crystal	symmetry	system	method	remark	result	measured
titanium digermanide	I4/mmm	in the WGe2 lattice	hybrid DFT (HSE06)	without LO-TO splitting	top zone-centre optical mode 243 cm⁻¹	-
CaZrGeO5	C2/c	+1.6% biaxial strain in the (001) plane	MS-B86bl	-	calculated smallest valence-to-conduction band gap at the same k-point 4.175 eV	-
MgHgO2	R-3m	-	DFT (PBEsol)	-	zero-frequency electronic refractive index (directional average) 2.324; n_e − n_o 0.318	-
Bi2Sc3S	Immm	-	DFT (LDA)	-	electronic DOS in a window of about ±0.2 eV centered on the Fermi energy 0.412 states/eV per atom	-
ordered MgSe0.6Te0.4	Imm2	-	MS0	-	volume 29.2 Å^3/atom	-
GeSi2	P3m1	+2.4% uniaxial strain along [0001], other dimensions held	MS1	-	calculated smallest valence-to-conduction band gap at the same k-point 1.972 eV	-
Bi4Sb2S3	P-3m1	-	rVV10	without LO-TO splitting	top zone-centre optical mode 207 cm⁻¹	-
ZrHfCo2Mn2Si4	C222	-	DFT (r2SCAN)	-	volume 13.6 Å^3/atom	-
yttrium monoaluminate	Pmc2_1	-	DFT (r2SCAN)	-	volume 10.9 Å^3/atom	YAlO3 (P63/mmc): volume 12.34 Å³/atom (diffraction)
PdKNaC2	P3m1	-	DFT (PBEsol)	-	polycrystalline shear modulus in the Voigt-Reuss-Hill approximation 16.46 GPa; aggregate Young's modulus Y (VRH) 43.62 GPa; elastic tensor component C11 39.34 GPa; elastic tensor component C12 20.22 GPa; elastic tensor component C13 13.75 GPa	-
ReTi2V9	Cmmm	(010)-plane biaxial strain: +3%	HSE03	-	volume 14.0 Å^3/atom	-
WMoGe4	C2/m	-	PET-OMat-S (machine-learned potential)	without LO-TO splitting	top zone-centre optical mode 250 cm⁻¹	-
Al2Cu2SeSTe2	C2	uniaxial [010] strain of +1.5%	DFT (PBEsol)	doubtful	low-frequency dielectric constant 11.1	-
SnAu2BaS4	I222	-	DFT (r2SCAN)	-	electron effective mass m* 0.41 m_0	-
KRhTe2	P-3m1	-	hybrid DFT (HSE06)	-	crystallographic density D_x 5.883 g/cc; mean NN distance 2.890 Å; lattice constant a 4.077 Å; c-axis length 7.790 Å; average of the 3 shortest interatomic distances from the Te site 2.683 Å	-
LaZrPd2Sb2	P-3m1	-	DFT (LDA)	-	heat of formation -0.97 eV/atom	-
Au3Hf2Mg	P4/mmm	under 7.5 GPa pressure	PET-OMat-S (machine-learned potential)	-	minimum optical phonon frequency ω_min at the Γ point (imaginary modes negative) 56.62 cm⁻¹	-
TaRuRhCu	Pmmm	-	hybrid DFT (HSE06)	-	heat of formation -0.38 eV/atom	-
MoV3Si2	Cmmm	-	PET-OMAD-S (machine-learned potential)	-	volume 13.1 Å^3/atom	-
Sr3TaN3	Cmcm	on the lattice of Ca3TaN3	DFT (PBEsol)	doubtful	low-frequency dielectric constant 15.1	-
inverse Heusler GaFeMn2	F-43m	-	PBEsol+SOC	-	electronic DOS in a window of about ±0.2 eV centered on the Fermi energy 1.429 states/eV per atom; highest spin magnetic moment among all atomic sites 2.630 μ_B; maximum absolute local orbital moment 0.063 μ_B	-
ZnNa2SiTe4	I-4	-	MS0	-	heat of formation -0.53 eV/atom	-
Zr2CrN	R-3m	-	HSE03	-	calculated bandgap energy 0.00 eV	-
BiNiIn	F-43m	-	PET-OMAD-S (machine-learned potential)	-	polycrystalline shear modulus in the Voigt-Reuss-Hill approximation 30.56 GPa; aggregate Young's modulus Y (VRH) 81.50 GPa; elastic tensor component C11 146.2 GPa; elastic tensor component C12 49.14 GPa; elastic tensor component C44 22.22 GPa; Poisson's ratio (Hill) 0.333	-
MnBa2TeO6	Fm-3m	-	hybrid DFT (HSE06)	not the ground state	magnetic moment per atom 0.50 μB per atom	-
Al3Ga3N2As4	P3m1	in the In3Al3N2As4 lattice	revTPSS	-	calculated bandgap energy 0.00 eV	-
AlBN2	R3m	under 20 GPa pressure	SCAN	-	volume 7.6 Å^3/atom	-
VTlBa2O6	I4/m	-	DFT (PBEsol)	-	calculated smallest valence-to-conduction band gap at the same k-point 1.451 eV	-
W2Co3Cu	R-3m	-	DFT (r2SCAN)	doubtful	Poisson's ratio (Hill) 0.319; aggregate compressional wave velocity V_P 5.385 km s⁻¹; speed of sound (shear waves, polycrystal) 2.779 km s⁻¹; θ_D from elastic constants 400.0 K	-
PbAgAsO4	P-1	-	DD-RSH-CAM	-	calculated smallest valence-to-conduction band gap at the same k-point 4.793 eV	-
Hg2Tl2RbCsS4	P2	-	hybrid DFT (HSE06)	-	calculated bandgap energy 2.24 eV	-
In7AlP8	F-43m	-	DFT (PBEsol)	-	heat of formation -0.25 eV/atom	-